Compound; Symmetry; System; Method; Remark; Result; measured
α-PbCsI3; Pm-3m, No. 221; -; DFT (r2SCAN); -; "density 4.679 g/cm³; mean distance to the nearest neighbour 3.437 Å; lattice constant a 6.348 Å; mean distance from the I site to its 2 nearest neighbours 3.174 Å"; a = 6.289 Å (cubic perovskite)
HfSiC2; P6_3mc, No. 186; -; HSEsol; -; calculated band gap 1.63 eV; -
WZ AlAs; -; -; DFT-PBEsol; -; "elastic constant C33 146.6 GPa; elastic constant C44 30.85 GPa; Poisson's ratio (Hill average) 0.277; Vickers hardness (empirical estimate) 5.717 GPa; longitudinal speed of sound in a polycrystal 5.772 km/s; transverse speed of sound in a polycrystal 3.205 km/s"; AlAs (F-43m): Poisson's ratio = 0.27, Knoop hardness = 5 GPa, longitudinal speed of sound = 5.7 km/s (approximate, derived from GaAs/AlAs superlattice line frequencies with elastic model, along growth axis, Raman folded acoustic phonons)
Zn-Bi compound Zn2Bi; P6_3/mmc, No. 194; -; PET-OMAD-S (machine-learned potential); -; lowest optical phonon at the zone centre (negative if imaginary) -65.00 cm⁻¹; -
GaS; P63mc; -; PET-OMAD-S (machine-learned potential); doubtful: it includes the strain energy of another functional's geometry; energy relative to the P-6m2 structure 0.13 meV/atom; -
PtGeAs; F-43m, No. 216; -; MACE-MPA-0 (machine-learned potential); without LO-TO splitting; top optical phonon 158 cm⁻¹; -
paraelectric hexagonal YMnO3; P63/mmc; -; DFT-PBEsol; -; largest spin moment on one atom 3.628 μB; YMnO3 (P63cm): ordered moment = 3.3 μB (for Mn, 10 K, neutron powder diffraction)
hexagonal close-packed Al; -; -; DFT-PBEsol; doubtful; mean Fermi velocity 14.81 10⁵ m/s; -
ordered Sn0.375Si0.625; Pmm2, No. 25; -; PET-OMat-S (machine-learned potential); without LO-TO splitting; top optical phonon 426 cm⁻¹; -
Co6ZrGe3Si3; P-6m2, No. 187; -0.8% [1-100] uniaxial strain; AM05; -; calculated band gap 0.00 eV; -
ordered ZnSe0.5Te0.5; P3m1, No. 156; -; SevenNet-l3i5 (machine-learned potential); -; "shear modulus (Hill average) 19.97 GPa; Young's modulus (Hill average) 52.84 GPa; elastic constant C11 76.68 GPa; elastic constant C12 41.24 GPa; elastic constant C13 29.25 GPa; elastic constant C33 94.73 GPa"; -
ordered In0.5Ga0.5P0.5As0.5; R3m, No. 160; -0.75% biaxial strain parallel to (0001); PBE0@PBE; -; calculated smallest direct gap 1.488 eV; -